First-principles data

SevenNet-l3i5 (machine-learned potential) gives Hf3InN4 [Pm-3m, no. 221] a longitudinal speed of sound in a polycrystal of 5.801 km/s, a transverse speed of sound in a polycrystal of 2.868 km/s and an elastic Debye temperature of 418.0 K.

In experiments on PbFe0.5Nb0.5O3 (alloy, rhombohedral perovskite, R3), the ordered moment is 0.8 μB (polycrystal, for Fe, 77 K, neutron diffraction). PBEsol predicts that Pb2FeNbO6 [Pmm2, no. 25] (antiferromagnetic order between adjacent (010) planes) has a largest spin moment on one atom of 3.876 μB.

Experimentally, Bi2Te3 (R-3m) has a band gap of 0.14 eV (298 K, indirect). HSE06@PBE gives Bi2Te3 (bismuth(III) telluride) [R-3m, no. 166] a computed band gap of 0.53 eV.

SCAN predicts that NaSr2O6I [Fm-3m, no. 225] has a mean electron effective mass of 0.50 electron masses.

PBEsol predicts that a sheet of W2MoTe6 has a mean distance to the nearest neighbour of 2.712 Å, a height between the outermost atoms of 3.623 Å, a lattice constant a of 3.500 Å, a lattice constant b of 18.19 Å and a mean distance from the Te site to its 3 nearest neighbours of 2.713 Å.

LDA predicts that Ba2ZrMoO6 [Fm-3m] (-1.2% uniaxial strain along [111]) has a volume of 13.4 Å³ per atom.

PBE predicts that In3GaAl2N6 [P3m1] (P3m1 order with 12% unlike pairs) (remark: doubtful: it includes the strain energy of another functional's geometry) has a formation energy of -0.35 eV per atom.

r2SCAN predicts that Mg14SiAs [Amm2, no. 38] has a density of states within about 0.4 eV of the Fermi level of 0.389 states/eV per atom.

PBEsol gives HfZr3O8 [P-42m, no. 111] a computed band gap of 4.15 eV.

PBE gives AlBAs2 [R3m] (+2.4% uniaxial strain along [1-100]) (remark: doubtful: the gap is so narrow that the bands may be inverted) a hole mass (harmonic mean over directions) of 0.175 m_e.

PBE predicts that a two-dimensional crystal of ScSb3Se2Te4 (uniaxial strain of +4.8% in the sheet plane, transverse to the shortest primitive vector) has a transverse strain in the plane of -0.611 %.

PBE+D3(BJ) gives GaBNP [P-6m2, no. 187] a lattice constant a of 3.199 Å, a lattice constant c of 6.715 Å, a density of 3.502 g/cm³, a mean distance to the nearest neighbour of 1.847 Å, a shortest distance from P to its first shell of neighbours of 1.847 Å and a longest distance from P to its first shell of neighbours of 1.847 Å.

SevenNet-l3i5 (machine-learned potential) gives BaCdSb2 [I4/mmm] a volume of 33.1 Å³ per atom.

As measured, Si0.5Ge0.5 (diamond-type random alloy, Fd-3m) has a highest zone-centre phonon of 490 cm⁻¹ (film, 300 K, Raman scattering). PBEsol predicts that SiGe [Imm2, no. 44] (-0.75% equibiaxial strain in (100)) (remark: without LO-TO splitting) has a highest zone-center phonon frequency of 489 cm⁻¹.

PBE0@PBE gives CsRb5Au2Ge8 [Pmm2] (-0.8% biaxial strain in the (001) plane) (remark: doubtful: the step to a band edge, which was taken from another method's bands, may not hold here) a computed smallest direct gap of 2.100 eV.

PBEsol predicts that Ti2Au3In3 [Amm2] (at 3 GPa) has a density of states within about 0.2 eV of the Fermi level of 0.641 states/eV per atom.

rVV10 gives Y2AlInN4 [R3m, no. 160] a computed smallest direct gap of 1.351 eV.

GFN1-xTB (tight binding) gives a sheet of ZrS2 (-1.5% uniaxial strain along a shortest lattice vector) (remark: without LO-TO splitting) a highest zone-center phonon frequency of 288 cm⁻¹.

LDA gives Hg3SeTe2 [I-4m2] a shear modulus (Hill average) of 13.97 GPa, a Young's modulus (Hill average) of 38.69 GPa, an elastic constant C11 of 81.59 GPa, an elastic constant C33 of 63.62 GPa, an elastic constant C44 of 20.54 GPa and a transverse speed of sound in a polycrystal of 1.311 km/s.

Stillinger-Weber (force field) gives CdHgSe2 [P-4m2, no. 115] (-3% equibiaxial strain in (001)) an energy relative to the unstrained cell of 12.86 meV/atom and a mean in-plane stress, positive in tension of -2.525 GPa.

When BiOCl (P4/nmm) is measured, the smallest direct gap is 3.5 eV (298 K, optical absorption). r2SCAN+rVV10 gives tetragonal BiOCl [P4/nmm] a computed smallest direct gap of 3.379 eV.

r2SCAN predicts that YSc4InN6 [C2/m, no. 12] (+1.6% equibiaxial strain in (001)) has a hole mass (harmonic mean over directions) of 0.495 m_e, an energy relative to the unstrained cell of 8.185 meV/atom and a mean in-plane stress, positive in tension of 6.833 GPa.

r2SCAN gives Y2Zr2O5Se2 [I4/mmm, no. 139] (under 4 GPa pressure) a hole mass (harmonic mean over directions) of 0.537 m_e.

As measured, unstrained CsI (Pm-3m) has a band gap of 6.0 eV. HSE06 predicts that CsI [Pm-3m] (on the lattice of CsBr) has a computed band gap of 4.96 eV.